r2SCAN+D3 run on La2MgTiO6 in P21/c finished: static dielectric constant = 31; vs experiment: static permittivity 27.6 (powder, microwave resonator)
PBE0 run on cubic barium tin oxide finished: static dielectric constant = 19; vs experiment: static permittivity 20 (perovskite, ceramic)
HSEsol run on Ca2ZnSi2O7 in P-421m finished: static dielectric constant = 11; vs experiment: static permittivity 11 (polycrystal, microwave measurement)
r2SCAN+D3 run on fergusonite LaNbO4 in C2/c finished: static dielectric constant = 24; vs experiment: static permittivity 20 (ceramic, microwave frequency)
BLYP run on rock-salt silver(I) bromide finished: static dielectric constant = 26; vs experiment: static permittivity 13.1 (face centered cubic)
PBE0 run on corundum-type Mg4Ta2O9 in P-3c1 finished: static dielectric constant = 12; vs experiment: static permittivity 11.5 (corundum-type, ceramic, at microwave frequencies)
DFT (PBE) run on montebrasite (LiAl(PO4)(OH)) finished: static dielectric constant = 8
RPBE run on ilmenite-type nickel titanium oxide finished: static dielectric constant = 24; vs experiment: static permittivity 18 (ceramic)
r2SCAN+D3 run on wolframite-type magnesium molybdate in P2/c finished: static dielectric constant = 14; vs experiment: MgMoO4 (C2/m): static permittivity 7.07 (ceramic, microwave frequency)
r2SCAN+rVV10 run on alpha-tin(II) selenide finished: static dielectric constant = 30; vs experiment: static permittivity 45 (orthorhombic, distorted NaCl)
PBE+D3 run on rock-salt strontia finished: static dielectric constant = 19; vs experiment: static permittivity 13.3 (cubic)
r2SCAN+rVV10 run on AgI in F-43m finished: static dielectric constant = 6; vs experiment: static permittivity 10 (sphalerite)
r2SCAN0 run on kyawthuite (BiSbO4) in C2/c finished: static dielectric constant = 18; vs experiment: static permittivity 19.3 (powder, microwave dielectric measurement)
HSE06 hybrid DFT run on zincochromite (zinc chromite) finished: static dielectric constant = 9
revPBE run on LiCuVO4 in Imma (remark: it relaxed far from the starting structure) finished: static dielectric constant = 11; vs experiment: static permittivity 7.4 (single crystal, along a, 2 K, linear background of quasi-static polarisation loops)
r2SCAN+D4 run on beta-potassium chromate(VI) finished: static dielectric constant = 7; vs experiment: static permittivity 7.31